juangodoyite (Na2CuC2O6): theory against experiment

Density: calculated: DFT-PBE 2.838 g/cm³ | measured: 2.984 g/cm³ (juangodoyite, powder, calculated from X-ray cell)
Volume: calculated: SevenNet-0 (machine-learned potential) 12.19 Å³/atom; DFT-PBE 12.21 Å³/atom | measured: 11.52 Å³/atom (120 K, diffraction); 11.61 Å³/atom (diffraction)